Ag2HfCl6 [R-3]
functional: r2SCAN+D3(BJ)
θD^el: 150.0 K

Pd2Al [C2/m]
functional: HSE06
atomic volume: 14.5 Å^3/atom

orthorhombic Mn2N [Pnnm], +2% biaxial strain in the (001) plane
functional: PBEsol+DMFT
max. long-lived d moment (PM state): 3.072 μB
maximum short-time (τ = 0) d-shell moment: 3.397 μB

monoclinic C7H6N2 [P21]
functional: rVV10
remark: doubtful
reciprocal of the direction-averaged inverse hole effective mass: 6.605 m₀

monoclinic Li2Ge2Se3 [C2/m]
functional: PBEsol
calculated band gap: 0.66 eV

tetragonal Ta2MoPd9 [P4/mmm], +2.4% biaxial strain in the (001) plane
functional: PBEsol
εzz (z normal to the (001) plane): -2.861 %

tetragonal Ba2AlAgO4 [P4/mmm]
functional: r2SCAN
remark: doubtful
reciprocal of the direction-averaged inverse hole effective mass: 1.466 m₀

monoclinic Li2SnGeSe4 [Cm]
functional: SevenNet-0 (machine-learned potential)
remark: doubtful: it relaxed to a cell whose proportions differ from the given one's by over 8%
ΔHf: -0.70 eV atom⁻¹

Ge2Bi2S5, two-dimensional (2D) nanosheet, on the lattice of Ge2Bi2Se5
functional: PBEsol
remark: doubtful: the gap is so narrow that the bands may be inverted
conduction-band effective mass: 0.15 m₀

laitakarite (Bi4Se3) [R-3m], -2.4% uniaxial strain along [0001]
functional: HSEsol
calculated band gap: 0.00 eV

tetragonal Pd2CuAl [P4/mmm]
functional: HSE06
DOS near EF (about ±0.2 eV): 0.165 states/eV per atom
average Fermi velocity: 7.372 10⁵ m/s

tetragonal VCo2Pt [P4/mmm]
functional: PBEsol
bulk modulus: 261 GPa

In5N2As2Sb [R3m]
functional: PBEsol
atomic volume: 23.7 Å^3/atom

CrS2, sheet
functional: PBEsol
remark: not the ground state
vacuum work function: 5.71 eV

hexagonal BaAs [P63/mmc]
functional: r2SCAN
density: 4.954 g/cc
avg. NN distance rNN: 3.211 Å
a: 5.179 Å
unit cell dimension c: 6.124 Å
mean As-site bond distance (CN = 8): 3.285 Å

orthorhombic Zr3GeP [Cmcm]
functional: SOGGA11
DOS near EF (about ±0.2 eV): 0.670 states/eV per atom

orthorhombic Cu2CdGeS2Te2 [Fmm2], +1.5% uniaxial strain along [001]
functional: HSE06
calculated lowest direct band-gap energy E_dir: 0.829 eV

trigonal FeAg2Cu3Sn6 [P3m1]
functional: PET-OMat-S (machine-learned potential)
modulus of rigidity (Hill average): 18.40 GPa
modulus of elasticity (Hill average): 50.37 GPa
C11: 80.51 GPa
C12: 58.09 GPa
C13: 51.25 GPa
C33: 93.70 GPa

tetragonal Ti8Ru3Cu5 [P4mm]
functional: r2SCAN+rVV10
remark: doubtful: it includes the strain energy of another functional's geometry
ΔHf: -0.18 eV atom⁻¹

Ag2SO3 [P21/c]
functional: PBEsol
ΔHf: -0.73 eV atom⁻¹
measured: formation enthalpy -490.8 kJ/mol (compiled table of standard values)

rhombohedral BaSrPBr [R3m]
functional: PET-OMat-S (machine-learned potential)
modulus of rigidity (Hill average): 15.55 GPa
modulus of elasticity (Hill average): 39.05 GPa
C11: 53.52 GPa
C12: 15.83 GPa
C13: 15.90 GPa
C33: 39.26 GPa

NaBrF2 [R-3m]
functional: PBEsol
E_onset (α = 10 μm⁻¹): 4.971 eV
reflectance at 589 nm: 7.336 %
refractive index at a wavelength of 589 nm: 1.743
optical constant k at λ = 589 nm: 0.001

RbNdS2 [R-3m], +4.5% shear strain between [0001] and [11-20]
functional: HSE06
maximum local spin moment: 2.852 μB

SrAl2P2 [P63/mmc]
functional: r2SCAN
reciprocal of the direction-averaged inverse hole effective mass: 0.223 m₀
modulus of rigidity (Hill average): 49.48 GPa
modulus of elasticity (Hill average): 120.0 GPa
C11: 138.8 GPa
C12: 36.70 GPa

hexagonal RbPbBi [P63mc], +1% biaxial strain in the (11-20) plane
functional: evGW0@r2SCAN
calculated lowest direct band-gap energy E_dir: 0.568 eV

orthorhombic MgCdZnHgTe4 [Pmm2], +2% uniaxial strain along [010]
functional: r2SCAN
longest center-to-vertex distance in the Te coordination polyhedron: 2.841 Å
⟨ε⊥⟩: -0.655 %

cubic Cs2SiF6 [Fm-3m]
functional: HSE06@PBE
calculated band gap: 9.49 eV

hexagonal Al [P6/mmm]
functional: r2SCAN
remark: doubtful
average Fermi velocity: 14.47 10⁵ m/s

trigonal Ge2HgS2Te [P-3m1], at 3 GPa
functional: PET-MAD-S 1.6 (machine-learned potential)
atomic volume: 21.5 Å^3/atom

orthorhombic HgZn4S3Se2 [Imm2]
functional: PET-OMat-S (machine-learned potential)
modulus of rigidity (Hill average): 26.80 GPa
modulus of elasticity (Hill average): 69.94 GPa
ν_VRH: 0.305
longitudinal sound velocity vl (polycrystalline): 4.277 km s⁻¹
transverse sound velocity vt of the polycrystalline aggregate: 2.265 km s⁻¹
θD^el: 265.9 K

Sc8Au6CdIn [C2/m]
functional: PET-OMAD-S (machine-learned potential)
bulk modulus: 100 GPa

orthorhombic Ca3LaSe4 [Cmmm], -1.5% uniaxial strain along [010]
functional: PBEsol
atomic volume: 25.5 Å^3/atom